Simulation summary

4H-ZnS, germanium substitutional on zinc (site 2 of 2), 1 in 16 by HSE06 → calculated max. energy gap near EF 1.742 eV, calculated energy gap between occupied and unoccupied states 1.742 eV [expt.: undoped ZnS (4H, P63mc): band gap 3.85 eV]
ordered In0.25Ga0.75P [No. 115] by r2SCAN+D4 → calculated max. energy gap near EF 1.762 eV, calculated energy gap between occupied and unoccupied states 1.762 eV
Ge2SnF8 [No. 12] by LDA → calculated max. energy gap near EF 3.143 eV, calculated energy gap between occupied and unoccupied states 3.143 eV
BeSnPAs [No. 24], lead substitutional on tin, 1 in 10 by r2SCAN → calculated max. energy gap near EF 0.830 eV, calculated energy gap between occupied and unoccupied states 0.830 eV
ordered Sn0.125Ge0.25Si0.625 [No. 121], antimony substitutional on silicon (next to 4 Si), 1 in 25 by HSE06 → calculated max. energy gap near EF 1.045 eV, calculated energy gap between occupied and unoccupied states 0.000 eV
LiPVO4F [P-1], Sn substituting for P, 1 in 4 by HISS (remark: doubtful) → calculated max. energy gap near EF 3.756 eV
SrAg2GeS3Se [No. 1], phosphorus substitutional on sulfur (site 3 of 3), 1 in 12 by HSE06 → calculated max. energy gap near EF 1.128 eV, calculated energy gap between occupied and unoccupied states 0.000 eV
Ag2SiS3 [No. 9], cadmium substitutional on silver (site 1 of 2), 1 in 12 by HSE06 → calculated max. energy gap near EF 1.340 eV, calculated energy gap between occupied and unoccupied states 0.636 eV, total spin magnetic moment of the cell 0.998 μ_B, max. atomic spin moment ms 0.192 μ_B
Mg2C [No. 225] by PBEsol → calculated max. energy gap near EF 0.691 eV, calculated energy gap between occupied and unoccupied states 0.691 eV
CuCNS [P63mc] by r2SCAN → calculated max. energy gap near EF 2.167 eV, calculated energy gap between occupied and unoccupied states 2.167 eV [expt.: band gap 3.6 eV]
MgCdIn4O8 [R3m] by AM05 → calculated max. energy gap near EF 0.518 eV, calculated energy gap between occupied and unoccupied states 0.518 eV
CaNb2O6 [C2/m], neutral Ca vacancy, 36-atom cell by HSE06 → calculated max. energy gap near EF 3.691 eV, calculated energy gap between occupied and unoccupied states 0.178 eV, total spin magnetic moment of the cell 2 μ_B, max. atomic spin moment ms 0.502 μ_B
Sr2ScSbO6 [I4/m] by HSE06 → calculated max. energy gap near EF 5.651 eV, calculated energy gap between occupied and unoccupied states 5.651 eV
In5Ga2Sb7 [I-4m2] by PBEsol0 → calculated max. energy gap near EF 0.987 eV, calculated energy gap between occupied and unoccupied states 0.987 eV
chalcopyrite CdGeAs2 [No. 122], nitrogen substitutional on arsenic, 1 in 16 by PBE0 → calculated max. energy gap near EF 0.957 eV, calculated energy gap between occupied and unoccupied states 0.957 eV [expt.: undoped CdGeAs2 (I-42d): band gap 0.57 eV]
SnSb2Te4 [No. 166], titanium substitutional on antimony, 1 in 8 by optB88-vdW → calculated max. energy gap near EF 0.341 eV, calculated energy gap between occupied and unoccupied states 0.000 eV
Cs2NbSeCl5 [No. 107] by HSE06 → calculated max. energy gap near EF 2.659 eV, calculated energy gap between occupied and unoccupied states 2.659 eV
SrCuF4 [No. 140], neutral fluorine vacancy, 24-atom cell by HSE06 (remark: doubtful) → calculated max. energy gap near EF 1.733 eV
SrBi2O4 [C2/m], Mg substituting for Bi (site 2 of 2), 1 in 8 by r2SCAN → calculated max. energy gap near EF 1.870 eV, calculated energy gap between occupied and unoccupied states 0.939 eV
ordered Mg0.5Cd0.25Hg0.25Te [No. 38], neutral magnesium vacancy, 32-atom cell by DD-RSH-CAM (remark: doubtful: a hybrid seldom loses a moment, so this one has probably kept a false state from its start) → calculated max. energy gap near EF 1.400 eV, calculated energy gap between occupied and unoccupied states 0.000 eV, total spin magnetic moment of the cell 0.000 μ_B, max. atomic spin moment ms 0.000 μ_B
ordered MoS1.5Se0.5 [No. 26] by GW (G0W0@r2SCAN) → calculated max. energy gap near EF 1.335 eV, calculated energy gap between occupied and unoccupied states 1.335 eV [expt.: MoS1.5Se0.5 (alloy, P63/mmc): optical gap 1.79 eV (1 layer, photoluminescence)]
double perovskite La2ZnTiO6 by r2SCAN+D3(BJ) → calculated max. energy gap near EF 3.352 eV, calculated energy gap between occupied and unoccupied states 3.352 eV [expt.: band gap 3.9 eV (powder, diffuse reflectance)]
GaS [R-3m], Pd substituting for S, 1 in 14 by r2SCAN+D3(BJ) → calculated max. energy gap near EF 1.512 eV, calculated energy gap between occupied and unoccupied states 1.512 eV [expt.: GaS (3-layer polytype, R-3m): band gap 2.55 eV (film, room-temperature photoluminescence)]
ordered Mg0.125Cd0.125Zn0.75O [No. 6] by r2SCAN+D3(BJ) → calculated max. energy gap near EF 1.209 eV, calculated energy gap between occupied and unoccupied states 1.209 eV